- Sb2SeTe2 (R3m): DFT (LDA) volume 29.6 Å³/atom [measured: Sb2SeTe2 (R-3m): volume 30.32 Å³/atom (302 K, diffraction)]
- 2H-MoTe2 (P63/mmc), sheet, 3 layers: rev-vdW-DF2 calculated band gap 0.83 eV [measured: MoTe2 (P63/mmc): optical gap 1.1 eV (monolayer, direct)]
- monoclinic Au₂P₃TeI₂ (Pm): DFT-PBE calculated band gap 0.00 eV
- cubic KNaGeF₆ (F4̄3m), (110)-oriented surface, thickness t = 11.7 Å: DFT-PBE ionization potential 8.31 eV
- monoclinic Ge₄NF₄Cl (Cm), 2D sheet, 2-layer slab: rVV10 cleavage energy 0.43 J/m2
- L10 NiFe (P4/mmm), (101)-oriented surface, thickness t = 6.2 Å: revPBE work function 4.70 eV
- hexagonal ZrNb₃B₈ (P6/mmm), neutral Zr_Nb, 24-site supercell: DFT-PBE density of states within about 0.4 eV of the Fermi level 0.283 states/eV per atom
- baddeleyite (zirconia): rigid-ion Morse (force field) volume 11.8 Å³/atom [measured: volume 11.72 Å³/atom (diffraction)]
- MgZnO2 (P4/mmm), In substituting for Mg, 1 in 8: DFT-PBEsol lattice constant a 3.041 Å, lattice constant c 4.301 Å, mean distance from the doped site to its 6 nearest neighbours 2.202 Å, change in volume per atom 4.011 %
- rhombohedral Sn₂SeTe (R3̄m), (112̄0)-oriented surface, thickness t = 6.5 Å: DFT-PBEsol work function 4.22 eV
- tetragonal Co₂Ag (I4/mmm), (110)-oriented surface, thickness t = 9.4 Å: PET-OMat-S (machine-learned potential) surface energy 1.51 J/m2
- rutile tin dioxide, (100)-oriented surface, thickness t = 9.5 Å: DFT-PBEsol ionization potential 8.08 eV [measured: SnO2 (P42/mnm): ionisation energy 8.6 eV]